{"formula": "Al2B3P4As", "sg": "R3m", "case": "(11-20) surface, 5.2 Å film", "xc": "HISS", "remark": "doubtful: the cells may differ in a second way, such as a distortion that only some of them made, so their differences needn't come from the stated change", "calculated band gap [eV]": 0.5}
{"formula": "Ti5Se4", "sg": "I4/m", "case": "(110) surface, 13.6 Å film", "xc": "HSE", "calculated band gap [eV]": 0.0}
{"formula": "In2GaAlO6", "sg": "R-3", "xc": "evGW0@r2SCAN", "calculated band gap [eV]": 3.9}
{"formula": "Pd6Sb2P", "sg": "P-62m", "case": "(10-10) surface, 6.0 Å film", "xc": "r²SCAN", "calculated band gap [eV]": 0.0}
{"formula": "ZrGeSeTe3", "sg": "Cmc21", "xc": "HISS+SOC", "calculated band gap [eV]": 1.1}
{"formula": "ScTeI", "sg": "P3m1", "xc": "r2SCAN-L", "calculated band gap [eV]": 1.5}
{"formula": "BaSrTa2N2O4", "sg": "Cm", "xc": "HSE", "remark": "doubtful", "calculated band gap [eV]": 1.4, "lab value": "BaSrTa2N2O4 (alloy, Pm-3m): band gap = 1.95 eV (diffuse reflectance)"}
{"formula": "Sn3C5", "sg": "P-43m", "xc": "revTPSS", "calculated band gap [eV]": 0.0}
{"formula": "ScPtAg", "sg": "P21/m", "xc": "HSE", "calculated band gap [eV]": 0.0}
{"formula": "MoVTe4", "sg": "Cm", "xc": "r²SCAN", "calculated band gap [eV]": 0.0}
{"formula": "Pt5Ge", "sg": "C2/m", "case": "(110) surface, 13.4 Å film", "xc": "HSEsol", "calculated band gap [eV]": 0.0}
{"formula": "MnPt4Co4", "sg": "I4/mmm", "xc": "HSE", "calculated band gap [eV]": 0.0}
{"formula": "Y4AuCu2Zn", "sg": "R-3m", "case": "(10-10) surface, 5.7 Å film", "xc": "r2SCAN+SOC", "calculated band gap [eV]": 0.0}
{"formula": "MgRh2Al", "sg": "P4/mmm", "case": "(110) surface, 4.2 Å film", "xc": "PBEsol+DMFT", "calculated band gap [eV]": 0.0}
{"formula": "Au2Al", "sg": "Cmc21", "xc": "HSE", "calculated band gap [eV]": 0.0, "lab value": "Au2Al (phase not stated): band gap = 0 eV (metallic, no gap)"}
{"formula": "Cd3Se2Te", "sg": "Cc", "xc": "mTASK", "calculated band gap [eV]": 2.1}